Computed values

## Y3Bi5Se12 (No. 160)
HSE results
calculated energy gap: 1.54 eV

## Ba2OTe (No. 129)
r²SCAN results
total magnetic moment per atom: 0.00 μ_B/atom

## SrMnAs (No. 194)
r²SCAN results
density: 4.80 g/cm3
energy above the convex hull of competing phases: 259 meV/atom
cohesive energy: 3.36 eV per atom
DOS(EF): 0.14 per eV per atom

## HfIrGe (No. 157), no spin
r²SCAN results
E_form: -0.89 eV per atom

## Ba3Cu2Ge7S18 (No. 1)
HSEsol results
total magnetic moment per atom: 0.00 μ_B/atom

## rutile-type MnF2
r²SCAN+U fit to orders results
magnon bandwidth from energy mapping: 9 meV
Weiss constant from a fit to ordered spin states: -65 K
magnon speed from a fit to the energies of magnetic configurations: 2.6 km s⁻¹
mean-field T_N from exchange constants fitted to magnetic orderings: 77 K
measured: Curie-Weiss temperature -97 K (fitted from 200 to 300 K, from the magnetic susceptibility)

## NaCuS (No. 194)
r²SCAN+rVV10 results
E_form: -0.79 eV per atom

## NaCo2In9 (No. 191)
r²SCAN results
remark: the magnetic order is undecided
total magnetic moment per atom: 0.00 μ_B/atom